DFT results

At the r2SCAN+D3(BJ) level, GaAl2As3 (space group P3m1, trigonal) (ε_biax = +2.4% in the (0001) plane) shows a m_h* (harmonic average over directions) of 0.210 mₑ. According to MN12-SX, MgHgZn2Te4 (space group Amm2, orthorhombic) (ε_biax = -2% in the (010) plane) has a calculated energy gap of 1.38 eV. According to r²SCAN, PdCu3Au3In5 (space group P3m1, trigonal) has a density of 10.28 g/cc, a mean nearest-neighbour distance of 2.704 Å, a lattice parameter a of 5.442 Å, a c-axis lattice parameter of 9.206 Å and a Cu-site bond length averaged over the 10 nearest neighbours of 2.702 Å. At the rVV10 level, C6H8Al2O4 (space group P-1, triclinic) shows a bulk modulus K of 24 GPa. According to OFR2, Cr2PdTe6 (space group P-31m) has a magnetic moment per atom of 0.58 μB per atom. According to HSE06, InSbF6 (space group C2/m, monoclinic) (-3% strain applied along the [100] axis) has a calculated energy gap of 4.15 eV. At the r²SCAN level, Ba2IrCuO6 (space group Fm-3m) shows an average DOS within approximately ±0.2 eV of the Fermi level of 1.290 states/eV per atom. According to rev-vdW-DF2, Sn2TeSe6 (space group P-31m, trigonal) has a bulk modulus K of 29 GPa. At the HSE06 level, RhAg2Cu2Al5 (space group Cm, monoclinic) shows a calculated energy gap of 0.00 eV. At the HSE06+BSE level, Sr2SH2 (space group P-3m1, trigonal) (+2.25% [1-100]/[0001] shear strain) shows a median photon energy hν for optical transitions of 5.716 eV. According to rev-vdW-DF2, AlInSe3 (space group R3m, rhombohedral) has a C13 of 15.15 GPa, a C33 of 44.29 GPa, a C44 of 11.59 GPa and a Poisson's ratio (Hill) of 0.286. At the MACE-MPA-0 (machine-learned potential) level, Ti4Nb4W4CoCu3 (space group P-43m, cubic) shows a shear modulus (VRH average) of 60.17 GPa, a polycrystalline Young's modulus (Hill) of 162.7 GPa, a C11 of 240.6 GPa, a C12 of 154.1 GPa, a C44 of 75.06 GPa and a Poisson's ratio (Hill) of 0.352. At the SG4 level, Cd3Zn2Te4Se (space group Cm) (at 1.5 GPa) shows a m_e* of 0.07 mₑ. At the PBEsol+U level, delafossite PdCoO2 (space group R-3m) (+1% uniaxial strain along [0001]) shows a calculated energy gap of 0.00 eV. As measured, unstrained PdCoO2 (delafossite, R-3m) has a band gap of 0 eV (metallic, no gap). At the BEEF-vdW level, IrAsO4 (space group C2/c, monoclinic) shows a volume of 12.4 Å³/atom. At the HLE16 level, ZrTi2Pt3Si3 (space group P3m1, trigonal) (ε_biax = +1% in the (0001) plane) shows a m_e* of 0.47 mₑ.